Simulation summary

At the r²SCAN+rVV10 level, trigonal AlBN2 in P3m1 shows a calculated lowest direct bandgap of 1.383 eV.

According to DFT (r2SCAN), monoclinic O2Zr in P2_1/c (+1% uniaxial strain parallel to [010]) has a calculated lowest direct bandgap of 4.208 eV. Measurements on unstrained O2Zr (monoclinic, P21/c) find a smallest direct gap of 5.3 eV (electron energy loss spectroscopy).